As measured, Au (Fm-3m) has a volume of 16.96 Å³/atom (diffraction). When Au is calculated with DFT (r2SCAN), the V/N is 17.6 Å^3/atom.
When monoclinic ordered Hf1.5Zr0.5N (Pm) is calculated with DFT (r2SCAN), the logarithmic moment ω_log of the Eliashberg spectral function at the r2SCAN level is 22.6 meV, the London magnetic penetration depth of the defect-free crystal from r2SCAN is 61 nm, the ξ0 (clean limit, r2SCAN) is 573 nm and the r2SCAN product λ⟨ω²⟩ of EPC constant and mean square phonon frequency is 493 meV².